crystal  symmetry  system  lab value  functional  remark  result
MoPb$_2$ intermetallic  P6$_4$22  -  -  EAM (force field)  -  volume 25.5 A^3/atom
Ba2In2O5  Ima2  neutral In vacancy (4-fold site), 36-atom cell, from the pure elements  -  SevenNet-l3i5 (machine-learned potential)  -  defect formation energy 6.11 eV
Ti$_4$CrWN$_6$ (titanium chromium tungsten nitride)  C2/m  -  -  PBEsol  -  magnetization M 0.18 μB/atom
Sn$_6$Ge$_3$Si$_5$  P1  point defect $\mathrm{Al_{Sn}}$ (site 5 of 6), 1 in 12  -  r2SCAN+rVV10  doubtful: it includes the strain energy of another functional's geometry  ΔE$_{sub}$ 0.05 eV
AuGaTe$_2$ (gold gallium telluride)  R3m  (11$\bar{2}$0)-oriented surface, 4.5 Å film  -  PBE  -  ionization potential (IP) 5.38 eV
anti-K2NiF4-type Ca$_4$As$_2$O  -  -  -  PET-MAD-S 1.6 (machine-learned potential)  -  volume 22.6 A^3/atom
ordered GeS$_{0.5}$Se$_{0.5}$  P2$_1$/m  -  -  r²SCAN  doubtful: it includes the strain energy of another functional's geometry  heat of formation -0.21 eV/atom
MgSiO3  C2/m  -  MgSiO3 (Pbca): electronic permittivity = 2.66 (along c, 60 K, polarised infrared reflectance); MgSiO3 (clinoenstatite, P21/c): refractive index = 1.654 (at 589 nm)  PBEsol  -  minimum optical phonon frequency ω$_{min}$ at the Γ point (imaginary modes negative) 164.4 cm^-1; orientationally averaged electronic relative permittivity ε$_r$,∞ 3.195; directionally averaged long-wavelength refractive index 1.788
AgGaSeTe  P3m1  (11-20) surface, 7.7 Å film  -  PBEsol  doubtful: the cells may differ in a second way, such as a distortion that only some of them made, so their differences needn't come from the stated change  mean nearest-neighbor separation 2.494 angstrom; vertical distance between the film's topmost and bottommost nuclei 7.886 angstrom; minimum nearest-neighbour distance 2.453 angstrom
ordered Si$_{1.5}$Ge$_{0.5}$C  Imm2  -  -  RPBE+D3  -  DOS within ~0.2 eV of E$_F$ 0.135 states/eV per atom
(001)-oriented hafnium germanate surface  I4$_1$/a  10.6 Å film  -  revPBE  -  electron affinity (EA) 3.77 eV
Mo3InSe3  P63/m  (0001) surface, 11.1 Å film  -  LDA  -  mean nearest-neighbor separation 2.624 angstrom; vertical distance between the film's topmost and bottommost nuclei 8.972 angstrom; minimum nearest-neighbour distance 2.452 angstrom
NaAg$_3$Ge$_2$S$_6$  P1  -  -  rSCAN  doubtful  hole effective mass (harmonic mean over directions) 3.154 m0
(010)-oriented α-HAlO$_2$ surface  -  7.1 Å film  -  PBEsol  -  ionization potential (IP) 6.57 eV
(001)-oriented scheelite-type strontium molybdate surface  -  6.1 Å film  -  PBE  -  ionization potential (IP) 7.08 eV
GeSiCSn  R3m  neutral point defect $\mathrm{V_{Sn}}$, 28-atom cell  -  TPSS  -  DOS within ~0.4 eV of E$_F$ 0.246 states/eV per atom
(100)-oriented ZrCuSiAs surface  P4/nmm  3.6 Å film  -  PBEsol  -  DOS within ~0.2 eV of E$_F$ 0.642 states/eV per atom
CdZrN$_2$ (cadmium zirconium nitride)  R$\bar{3}$m  -  -  PET-MAD-S 1.6 (machine-learned potential)  -  heat of formation -0.97 eV/atom
ordered Sc$_{0.5}$Al$_{0.5}$N  R3m  point defect $\mathrm{Si_{N}}$ (next to 3 Al and 1 Sc), 1 in 14  -  PBE0  -  calculated occupied-unoccupied gap 2.137 eV; net spin magnetization integrated over the cell 1 μ_B; highest spin moment of any atom 0.221 μ_B
ordered Cd$_{0.25}$Zn$_{0.75}$O  Pm  -  Cd0.25Zn0.75O (alloy, P63mc): band gap = 2.46 eV (film, near-band-edge luminescence)  HSE06@PBE  -  calculated band gap 1.94 eV
(001)-oriented epsilon-FeSi-type nickel monosilicide surface  -  6.7 Å film  -  r²SCAN  -  surface energy γ 0.96 J m⁻²
ordered Sb$_2$Te$_{2.5}$Se$_{0.5}$  P1  neutral point defect $\mathrm{V_{Te}}$ (site 1 of 5), 30-atom cell, from the pure elements  -  PBE  doubtful: it includes the strain energy of another functional's geometry  defect formation energy 0.98 eV
Co$_2$NiSi$_6$ (cobalt nickel silicide)  I4/mmm  (101)-oriented surface, 3.7 Å film  -  PBEsol  -  calculated band gap 0.00 eV
Al$_3$NP$_2$  P3m1  -  -  HSE06  -  calculated band gap 0.84 eV
SnSSe  P$\bar{3}$m1  -  -  PBE+D3(BJ)+SOC  -  calculated direct band gap 1.099 eV
ZnH$_2$O$_2$  -  neutral point defect $\mathrm{V_{O}}$ in a sheet, 35-atom cell  -  PBE  doubtful  electron affinity (EA) 1.33 eV
(110)-oriented body-centered cubic niobium metal surface  -  4.6 Å film  Nb (Im-3m): mean surface energy = 2.1 J/m² (high temperature, printed temperature unit doubtful)  EAM (force field)  -  surface energy γ 1.96 J m⁻²
ordered Mg$_{0.75}$Zn$_{0.25}$O  Pm$\bar{3}$m  -  -  LDA  -  volume 9.2 A^3/atom
Zr2Si3Ge  C2  (100) surface, 4.5 Å film  -  PBE  -  surface energy γ 1.33 J m⁻²
Bi2SeS2  Pnma  -  a = 11.504, b = 4.025, c = 11.296 Å (polycrystal, on the paper's own axes)  PBEsol  -  theoretical density 7.378 g cm⁻³; mean nearest-neighbor separation 2.699 angstrom; a-axis lattice constant 11.43 angstrom; lattice parameter b 4.008 angstrom; unit cell dimension c 11.03 angstrom; mean interatomic distance between selenium and its 3 nearest neighbouring atoms 2.852 angstrom
ordered Cs$_{0.5}$K$_{0.5}$Cl  C2/m  -  -  PET-OMat-S+D3(BJ) (machine-learned potential)  -  KCl–CsCl mixing energy (Pm$\bar{3}$m endmembers as reference) 36.04 meV atom⁻¹
PdPt$_5$Ge$_3$ (palladium platinum germanide)  Amm2  -  -  PBE  -  volume 15.9 A^3/atom